Calculated properties

## coloradoite (HgTe)
LDA results
G_VRH: 15.14 GPa
Young's modulus (Voigt–Reuss–Hill average): 41.01 GPa
C11: 58.40 GPa
C12: 41.43 GPa
C44: 22.30 GPa
VRH Poisson's ratio: 0.355
expt.: shear modulus 14.7 GPa, Young's modulus 39.4 GPa (290 K, Hill average from single-crystal stiffnesses), C11 54.8 GPa (zincblende, 290 K), C12 38.1 GPa (zincblende, 290 K), C44 22.2 GPa, Poisson's ratio 0.35 (290 K, Hill average from single-crystal stiffnesses)

## Ta3Cr2 in I4/mmm, +1.2% biaxial strain in the (001) plane
PBEsol results
DOS within ~0.2 eV of E_F: 1.125 states/eV per atom
elastic strain energy: 4.601 meV/atom
avg. in-plane stress (+ = tension): 4.270 GPa

## trigonal Mg2In2Se3Te2 in P-3m1
BEEF-vdW results
hole conductivity effective mass (directional harmonic mean): 0.401 mₑ

## Lu2AsO2 in I4/mmm
r²SCAN results
cell volume per atom: 17.0 Å3/atom

## rhombohedral In3Al4As4Bi3 in R3m, with the lattice vectors of In3Al4As4Sb3
r²SCAN results
calculated VBM–CBM gap: 0.00 eV

## orthorhombic Ti3SiB in Cmcm, P = 6 GPa
HSEsol results
calculated VBM–CBM gap: 0.00 eV

## SC16 GaAs in Pa-3, -3% uniaxial strain along [111]
PBEsol results
cell volume per atom: 20.4 Å3/atom
expt.: unstrained GaAs (F-43m): volume 22.59 Å³/atom (diffraction)

## tetragonal Pu in I4/mmm
PBEsol+SOC results
DOS within ~0.4 eV of E_F: 3.141 states/eV per atom
highest spin moment of any atom: 3.646 μB
highest atom-resolved orbital moment m_L in absolute value: 1.250 μB

## tetragonal titanium tantalum vanadium nitride (Ti2TaVN2) in P4mm, -1.5% (100) biaxial strain
MS1 results
DOS within ~0.2 eV of E_F: 0.430 states/eV per atom
elastic strain energy: 6.489 meV/atom
avg. in-plane stress (+ = tension): -6.171 GPa

## tetragonal strontium hafnium iron oxide (Sr3HfFe2O9) in P4/mmm
r²SCAN results
calculated VBM–CBM gap: 0.00 eV

## paramontroseite VO2 in Pnma, -2% uniaxial deformation along [001]
r²SCAN results
d_max from O to its first coordination shell: 2.080 Å
average lateral strain: 0.656 %

## orthorhombic BAlN2 in Pca2_1, -1.5% (001) biaxial strain
r²SCAN results
calculated E_g^dir: 5.617 eV

## tetragonal Th2FeSnN2As2 in P-4m2
HSE12s results
calculated VBM–CBM gap: 0.00 eV

## rhombohedral CoNiGeSi3 in R3m
r²SCAN results
bulk modulus B_0: 161 GPa

## orthorhombic V2Rh3Pt intermetallic in Cmmm, [010], [001] shear strain component = +1.5%
MACE-MPA-0 (machine-learned potential) results
elastic strain energy: 1.174 meV/atom
τ: 1.777 GPa

## tetragonal Ru4FeAl3 intermetallic in P4/mmm
mBEEF results
net magnetic moment μ: 0.00 Bohr magnetons per atom

## CrIr3 in Pm-3m, +0.75% shear strain between [110] and [001]
HSE06 results
net magnetic moment μ: 0.38 Bohr magnetons per atom

## PbMg2Se2Te in Immm, +2.25% uniaxial strain along [001]
GLLB-SC results
calculated VBM–CBM gap: 1.67 eV

## Mg2CdAuZn4 in Pm
r²SCAN results
theoretical density: 7.152 g/cc
nearest-neighbor distance averaged over all atoms: 2.618 Å
lattice parameter along the a axis: 4.285 Å
unit-cell parameter b: 6.966 Å
c-axis lattice parameter: 5.266 Å
conventional-cell β: 113.8 °

## ZrNiSi3 in Cmmm
MACE-MPA-0 (machine-learned potential) results
bulk modulus B_0: 141 GPa

## trigonal Ga4NP3 in P3m1, P = 6 GPa
GFN1-xTB (tight binding) results
cell volume per atom: 18.9 Å3/atom

## orthorhombic strontium gallium selenide (Sr2Ga2Se5) in Ima2, with the lattice vectors of Sr2In2Se5
r²SCAN results
nearest-neighbor distance averaged over all atoms: 2.595 Å
average distance from the Ga site to the atoms in its nearest-neighbour shell: 2.645 Å

## monoclinic lead zirconium niobium oxide (Pb3ZrNb2O9) in Cm
PBEsol results
DOS within ~0.4 eV of E_F: 0.324 states/eV per atom

## K2NiF4-type Ca2GeO4 in I4/mmm, +0.75% biaxial strain in the (001) plane
HSE06 results
calculated VBM–CBM gap: 5.00 eV